DFT results

Q: What does HSE06 hybrid DFT give for TaNbCo6Al4 (space group I4/mmm)?
A: The calculated band gap is 0.00 eV.

Task: estimate the AM05 result for CrPdFe3Ni (space group R3m).
Answer: calculated band gap 0.00 eV

Q: What does r2SCAN+D3(BJ)-ATM give for Mg₂Y₃Ag (space group P4/mmm) (with the lattice vectors of Mg₂Sc₃Ag)?
A: The calculated band gap is 0.00 eV.

Task: estimate the HSE06 hybrid DFT result for Hg3CdSeTe3 (space group Pmm2).
Answer: calculated band gap 0.19 eV

Q: What does DFT (PBEsol) give for SrCaW₂O₈ (space group I4̄)?
A: The calculated band gap is 4.24 eV.

Task: estimate the LC-ωPBE result for Ga₂BP₃ (space group Cmc2₁).
Answer: calculated band gap 6.24 eV

Task: estimate the r2SCAN+rVV10 result for hafnium monosilicide (space group P6₃/mmc).
Answer: calculated band gap 0.00 eV

Task: estimate the B3PW91 result for Li₂InGaO₄ (space group I4̄).
Answer: calculated band gap 4.21 eV

Task: estimate the HSE06 hybrid DFT result for Pd₂Tl₃ (space group P3̄m1).
Answer: calculated band gap 0.00 eV

Q: What does HSE06 hybrid DFT give for HfNbSi₂C₄ (space group P3m1) (-2.25% (0001) biaxial strain)?
A: The calculated band gap is 0.00 eV.

Task: estimate the HSE12s+SOC result for MgAs2O6 (space group C2/m) (on the lattice of MgV2O6).
Answer: calculated band gap 4.56 eV

Q: What does PBEsol+DMFT give for Nb₃C₂ (space group P4/mbm)?
A: The calculated band gap is 0.00 eV.

Q: What does HISS give for HfSn2 (space group Cmcm) (-2.25% biaxial strain in the (001) plane)?
A: The calculated band gap is 0.00 eV.

Q: What does HSE06@PBE give for KNa2Sb (space group Fm-3m) (-1.6% biaxial strain in the (001) plane)?
A: The calculated band gap is 1.51 eV.
Experiment gives KNa2Sb (cubic, Fm-3m) a band gap of 1.0 eV (p-type photocathode).

Q: What does GLLB-SC give for Hf₂ZrS₃Se₃ (space group P3m1) (at a pressure of 0.5 GPa)?
A: The calculated band gap is 0.89 eV.

Task: estimate the optB88-vdW result for tantalum diselenide (space group R3̄m) (+2% (0001) biaxial strain).
Answer: calculated band gap 0.00 eV
In experiments on unstrained TaSe2 (P63/mmc), the band gap is 0 eV (a metal, no gap).

Task: estimate the TASK result for ZnInGaTe₂S₂ (space group P1).
Answer: calculated band gap 2.24 eV

Task: estimate the DFT (PBEsol) result for BaSiSe3 (space group C2/m).
Answer: calculated band gap 2.02 eV

Task: estimate the DFT-LDA result for Sc₃Ru₂Tl (space group P4/mmm).
Answer: calculated band gap 0.00 eV

Q: What does DD-r2SCANH give for In2S3 (space group R-3c) (+3% shear strain between [0001] and [1-100])?
A: The calculated band gap is 1.77 eV.
As measured, unstrained In2S3 (β, I41/amd) has a band gap of 2.0 eV (direct).

Task: estimate the optB86b-vdW result for zirconium triselenide (space group P2₁/m) (under uniaxial strain of +2% in the [010] direction, other dimensions fixed).
Answer: calculated band gap 0.53 eV
In experiments on unstrained ZrSe3 (ZrSe3 type, P21/m), the optical gap is 1.25 eV.

Task: estimate the HISS+SOC result for KNaTl₂Br₄ (space group P2/m).
Answer: calculated band gap 3.86 eV

Task: estimate the HSE06 hybrid DFT result for Pb₅S₄Te (space group I4̄m2).
Answer: calculated band gap 1.01 eV

Task: estimate the r2SCAN meta-GGA result for WC-type niobium nitride (shear strain of +1.5% between the [112̄0] and [11̄00] directions).
Answer: calculated band gap 0.00 eV
In experiments on unstrained NbN (Fm-3m), the band gap is 0 eV (a metal, no gap).